DFT results

Mn3Nb2Zr in #139 by PBEsol → net magnetic moment 0.02 μB/atom
Ca3SiO in Pnma, -2.25% uniaxial strain along [100] by HSE06 → calculated band gap 0.58 eV; vs experimental value: unstrained Ca3SiO (Pnma): band gap 0.87 eV (powder, diffuse reflectance)
C2Cl4N3P in #63, under biaxial strain of +1% in the (001) plane, other dimensions fixed by r²SCAN+D3(BJ) → hole mass (harmonic mean over directions) 1.984 m_e, energy relative to the unstrained cell 0.365 meV/atom, mean in-plane stress, positive in tension 0.293 GPa
Mg6S2Se3Te in Pm by PBEsol → calculated band gap 1.69 eV
F6RbRu in #166 by LAK → largest spin moment on one atom 2.297 μB
NiSiV in #62, +2.4% uniaxial deformation along [001] by r2SCAN → longest distance from Si to its first shell of neighbours 2.548 Å, mean transverse strain -0.799 %
C8H6I4 in P-1, at 4.5 GPa by PET-OMAD-S+D3(BJ) (machine-learned potential) → volume 12.8 Å³/atom
NV8 in #136 by HISS → density of states within about 0.4 eV of the Fermi level 0.627 states/eV per atom
AgAl2Se4 in P-42m by rMS-RPBEl → density of states within about 0.2 eV of the Fermi level 0.543 states/eV per atom
Ir2Mo in #191, with the lattice vectors of MoNi2 by HSE06 → calculated band gap 0.00 eV
Pd6AuAg in P4/mmm, on the lattice of Pd6AuCu by r²SCAN+SOC (remark: doubtful) → density of states within about 0.2 eV of the Fermi level 0.975 states/eV per atom
C29H23OP in #9, P = 2 GPa by HSE06+D3(BJ) (remark: doubtful: the cell isn't fully relaxed) → volume 8.9 Å³/atom; vs experimental value: C29H23OP (Cc) at ambient pressure: volume 10.57 Å³/atom (273 K, diffraction)
Ca2LiO6Ru in #87 by PBEsol+SOC → calculated band gap 0.00 eV
F3GaTa in #221 by r2SCAN (remark: doubtful: a missing or small moment may come from starting with too little spin, or none) → density of states within about 0.4 eV of the Fermi level 1.064 states/eV per atom
BiGaSe2Te in #156, (0001) biaxial strain, ε = +0.8% by r²SCAN+D3(BJ) → density of states within about 0.2 eV of the Fermi level 0.050 states/eV per atom, energy relative to the unstrained cell 0.979 meV/atom, mean in-plane stress, positive in tension 0.760 GPa
AlSb in R-3m, at 4 GPa by TPSS → volume 21.2 Å³/atom; vs experimental value: AlSb (F-43m) at ambient pressure: volume 28.86 Å³/atom (diffraction)
In2LuMgPd4 in #166, +0.75% uniaxial deformation along [0001] by AM05 → density of states within about 0.2 eV of the Fermi level 0.369 states/eV per atom
double perovskite Ba2NiO6W by HSE06 → calculated band gap 3.91 eV; vs experimental value: band gap 3.2 eV (powder, UV-visible diffuse reflectance)
BaP10Si7 in #1, (001) biaxial strain, ε = +0.8% by HSE06 → calculated smallest direct gap 1.505 eV, energy relative to the unstrained cell 1.145 meV/atom, mean in-plane stress, positive in tension 1.121 GPa
Al7P6Sb in #8 by PBEsol → hole mass (harmonic mean over directions) 0.345 m_e
FeSn3Sr in #107 by PBEsol → density of states within about 0.2 eV of the Fermi level 0.704 states/eV per atom, spin polarisation near the Fermi level -46.50 %, largest spin moment on one atom 1.421 μB
Fe6AlSi in P4/mmm by r2SCAN → density of states within about 0.2 eV of the Fermi level 0.440 states/eV per atom, spin polarisation near the Fermi level 6.40 %, shear modulus (Hill average) 69.63 GPa, Young's modulus (Hill average) 182.9 GPa, elastic constant C11 196.5 GPa, elastic constant C12 144.5 GPa
Fe7Re4RhSi4 in #215 by PBEsol → net magnetic moment 0.64 μB/atom
Fe3Sn2 in R-3m, +3% biaxial strain in the (0001) plane by r2SCAN → density of states within about 0.2 eV of the Fermi level 0.464 states/eV per atom, spin polarisation near the Fermi level -18.75 %, largest spin moment on one atom 2.537 μB; vs experimental value: unstrained Fe3Sn2 (rhombohedral, R-3m): ordered moment 2.02 μB (for Fe, 4.2 K)
ordered Sc0.25Ga0.5Al0.25N in #25 by HSE06 → formation energy -1.07 eV/atom
Ni12AlSi3 in P4/mmm, +4.5% uniaxial strain along [001] by PET-OMat-S (machine-learned potential) → energy relative to the unstrained cell 13.15 meV/atom, uniaxial stress, positive in tension 8.887 GPa
Li8O8SnZr in #38 by HSE06 → density 3.445 g/cm³, mean distance to the nearest neighbour 1.947 Å, lattice constant a 6.376 Å, lattice constant b 8.152 Å, lattice constant c 7.296 Å, mean distance from the Zr site to its 4 nearest neighbours 1.971 Å
SSe3Zr5 in #8 by optPBE-vdW → volume 22.0 Å³/atom
C6Cl4S4 in #14 by rVV10 (remark: doubtful) → hole mass (harmonic mean over directions) 2.830 m_e
O8V3Zr in #8 by MACE-MPA-0 (machine-learned potential) → lowest optical phonon at the zone centre (negative if imaginary) 104.0 cm⁻¹
HfNiSi3 in P2/m, +1.6% biaxial strain in the (100) plane by HLE17 → density of states within about 0.2 eV of the Fermi level 0.214 states/eV per atom
ZrTiVN3 in P-3m1, P-3m1 order with 33% unlike pairs by optB86b-vdW (remark: doubtful: it includes the strain energy of another functional's geometry) → formation energy -1.67 eV/atom